## TiSn3Se8 in R-3m, #166
HSEsol results
theoretical band gap: 0.47 eV

## PdSn in Pnma, -1% biaxial strain in the (100) plane
LAK results
theoretical band gap: 0.00 eV
expt.: unstrained PdSn (B31, Pnma): band gap 0 eV (a metal, no gap)

## Sn3Si4Ge7 in R3m, #160, +1.5% biaxial strain in the (0001) plane, other dimensions held
HSE results
theoretical band gap: 0.00 eV

## BaSrZr2O6 in R3m, #160
GW (G0W0@PBEsol) results
theoretical band gap: 4.90 eV

## Zn5HgS6 in P3m1, #156, on the lattice of Cd5HgS6
HSE06@PBE results
theoretical band gap: 1.49 eV

## Ge2BiGaS5 in P3m1, #156
r²SCAN+rVV10 results
theoretical band gap: 0.43 eV

## Zr2TaNbN4 in Pmm2, +2% biaxial strain in the (001) plane, other dimensions held
r²SCAN results
theoretical band gap: 0.00 eV

## ordered AlP0.375As0.625 in Pm, #6
LDA results
theoretical band gap: 1.20 eV

## MgCdAsCl in P3m1, #156
HSE results
theoretical band gap: 0.35 eV

## MgZn3S3Te in P3m1, #156, +3% uniaxial strain along [11-20], other dimensions held
HSE results
theoretical band gap: 1.26 eV

## ordered Cd0.5Zn0.5O in R3m, #160, +3% biaxial strain in the (10-10) plane
r²SCAN results
theoretical band gap: 0.27 eV

## SnSe2 in Ibam, #72, +1% uniaxial strain along [100]
HSE06@PBE results
theoretical band gap: 2.17 eV
expt.: unstrained SnSe2 (1T layered hexagonal (trigonal), P-3m1): band gap 1.0 eV (optical absorption)

## CdZnSeTe in P3m1, #156, +1.6% uniaxial strain along [11-20]
GGA-PBE results
theoretical band gap: 0.73 eV

## Pb2ScTaO6 in P4/mmm, #123, on the lattice of Ba2ScTaO6
HSE03 results
theoretical band gap: 3.00 eV

## TaMo5 in Cmmm, #65, +2% biaxial strain in the (001) plane
LDA results
theoretical band gap: 0.00 eV

## Si7C3Ge4 in R3m
GGA-PBE results
theoretical band gap: 0.00 eV

## ScGa2AlO6 in Cm
SCAN results
theoretical band gap: 3.66 eV

## Fe5Rh4Ir in P4/m, #83
SCAN results
theoretical band gap: 0.00 eV

## ordered Hf0.25Zr0.75Se2 in P-4m2, #115
HSE06@PBE results
theoretical band gap: 1.26 eV

## Cd3SnS2Se2 in P3m1, on the lattice of Cd3ZnS2Se2
HSE results
theoretical band gap: 1.41 eV

## LaBiAl2O6 in R32, -0.75% biaxial strain in the (0001) plane
GGA-PBE results
theoretical band gap: 2.73 eV

## Ga2TeSe in R3m
GW (G0W0@PBE) results
theoretical band gap: 1.12 eV
expt.: GaTe0.5Se0.5 (alloy, monoclinic, C2/m): band gap 1.8 eV (nanostructure, photoluminescence)

## GeSi2O6 in C2, +2.4% uniaxial strain along [001]
GLLB-SC results
theoretical band gap: 8.05 eV

## Al2MoO6 in P4_2/mnm, #136
WC results
theoretical band gap: 0.82 eV

## ordered Ge0.875Si0.125 in C2/m, #12, -0.5% biaxial strain in the (001) plane
optB86b-vdW results
theoretical band gap: 0.15 eV

## ordered Sn0.5Si0.5O2 in F-43m, #216
GGA-PBE results
theoretical band gap: 2.78 eV

## In2GaAlS6 in Cm, #8
GGA-PBEsol results
theoretical band gap: 1.01 eV

## TiO2 in Fm-3m, on the lattice of HfO2
LDA (VWN) results
theoretical band gap: 0.92 eV
expt.: unstrained TiO2 (phase not stated): band gap 3.0 eV (bulk)

## NbW2MoSe8 in Imm2, #44, at 3 GPa
LDA results
theoretical band gap: 0.00 eV

## rhombohedral BiAlO3 in R3c, at 5 GPa
GGA-PBE results
theoretical band gap: 2.62 eV

## W3MoS7Se in P3m1, #156, -1.5% uniaxial strain along [1-100]
HSE06@PBE results
theoretical band gap: 1.17 eV

## PtCoSi2 in P4/mmm, #123
BLYP results
theoretical band gap: 0.00 eV